Simulation summary

TiMn₆Al₃As₃ (space group P6̄m2) was studied in PET-OMat-S (machine-learned potential), where its formation enthalpy equals -0.3 eV atom⁻¹.
Within MACE-MPA-0 (machine-learned potential), Hf₂N₂O (space group Cmc2₁) (remark: doubtful: it relaxed to a cell whose proportions differ from the given one's by over 8%) is found to have a formation enthalpy of -2.3 eV atom⁻¹.
CuAsSe₂ (space group P4̄m2) was studied in PET-OMat-S (machine-learned potential), where its formation enthalpy equals 0.0 eV atom⁻¹. In the lab, CuAsSe2 (phase not stated) shows a formation enthalpy of -73.8 kJ/mol (298 K, EMF).
zinc-blende CdS was studied in SevenNet-l3i5+D3(BJ) (machine-learned potential), where its formation enthalpy equals -0.7 eV atom⁻¹. In the lab, it shows a formation enthalpy of -147.6 kJ/mol (powder, 298 K, oxide melt drop solution calorimetry).
Na2MnSi2O6 (space group Fdd2) was studied in PBE+U, where its formation enthalpy equals -2.8 eV atom⁻¹.
K₂Pb₂Se₅ (space group C2/c) was studied in LDA, where its formation enthalpy equals -0.6 eV atom⁻¹.
SbNbP₂Cl₂ (space group P6̄m2) was studied in PBE+D3(BJ), where its formation enthalpy equals -0.3 eV atom⁻¹.
Within LDA, AlB7N6P2 (space group Pm) (remark: doubtful: it includes the strain energy of another functional's geometry) is found to have a formation enthalpy of -0.8 eV atom⁻¹.